Computed values

When tetragonal C9NTi10 (space group P4/m) is calculated with r2SCAN meta-GGA, the theoretical density is 4.96 g/cm3, the E_hull (compound itself excluded from the hull) is 0 meV/atom, the energy of cohesion is 7.10 eV atom⁻¹ and the electronic DOS g(EF) is 0.15 per eV per atom.
When the (101) surface of NiIrSn2 (space group Pnnm) (no spin) is calculated with r2SCAN+rVV10, the work function Φ is 4.5 eV.
We ran r2SCAN+rVV10 on a tetragonal Ba5Ge3O(100) slab (space group P4/ncc) and found that its γ_surf is 0.5 J/m^2.
When trigonal CaIr2P2 (space group P3221) is calculated with r2SCAN meta-GGA, the theoretical density is 9.06 g/cm3, the E_hull (compound itself excluded from the hull) is -28 meV/atom and the energy of cohesion is 5.65 eV atom⁻¹.
When monoclinic CoNi16O32Si7 (space group Cm) is calculated with r2SCAN+U, the incompressibility is 163 GPa.
We ran r2SCAN meta-GGA on tetragonal HSn2Ta7 (space group I4/mmm) and found that its net spin moment is 0.0 μB per atom.
We ran r2SCAN meta-GGA on He_i in orthorhombic Ga3Ni2Pt (space group Cmmm) (remark: in a cell of 18 atoms) and found that its binding energy for single-He insertion is -0.85 eV and its excess volume of the cell with one added He atom over the pristine cell is 1.8 Å3.
When tetragonal K4SeTe (space group P4/mmm) is calculated with r2SCAN+rVV10, the theoretical density is 2.47 g/cm3, the E_hull (compound itself excluded from the hull) is 8 meV/atom and the energy of cohesion is 2.72 eV atom⁻¹.
We ran r2SCAN meta-GGA on monoclinic Ag2O4SiZn (space group Pc) and found that its atomic volume is 13 Å3/atom. Experiment gives it a volume of 12.98 Å³/atom (diffraction).
When V_N^0 in rhombohedral Al10C3N6 (space group R3m) (μ_N at the N-rich limit) is calculated with r2SCAN meta-GGA, the E_form is 4.9 eV.
When an orthorhombic CaO4Ta2(111) slab (space group Cmcm) is calculated with r2SCAN meta-GGA, the γ_surf is 0.6 J/m^2.
When orthorhombic Cl2CsTbTe (space group Pnma) is calculated with r2SCAN+rVV10, the interband spacing to the next-higher band at the electron band edge is 0.08 eV, the minimum splitting between the top two valence bands near the VBM is 0.00 eV, the smallest principal effective mass of holes is 0.29 m₀, the hole effective mass in the heaviest direction is 23.27 m₀, the magnitude of the exchange splitting of the valence band edge is 0.00 eV and the splitting between the top two valence bands at the VBM is 0.05 eV.
We ran r2SCAN+rVV10 on Ba2TeS (space group R-3m) and found that its shear modulus G is 22 GPa and its elastic modulus is 55 GPa.
When a rhombohedral CuLi3Mg4Mo12Na12O48(10-11) slab (space group R-3) is calculated with r2SCAN meta-GGA, the γ_surf is 0.6 J/m^2.
We ran r2SCAN+rVV10 on tetragonal Al2N4W (space group I-4) and found that its net spin moment is 0.0 μB per atom.
When Cr3N4 (space group P-6m2) is calculated with r2SCAN meta-GGA, the E_f is -0.4 eV atom⁻¹.